monoclinic In5P4Sb (Cm, No. 8) was studied in GGA-PBEsol, where its V/N equals 27.0 Å³/atom.
Within r2SCAN meta-GGA, monoclinic MoPt2 intermetallic (C2/m, No. 12) is found to have a V/N of 15.2 Å³/atom. Measurements on MoPt2 (Immm) find a volume of 15.06 Å³/atom (diffraction).